Simulation summary

Q: What does r2SCAN0 give for Pb2(VO)3(SeO3)5 [Pnma]?
A: The volume is 14.6 Å³/atom.
When it is measured, the volume is 14.74 Å³/atom (293 K, diffraction).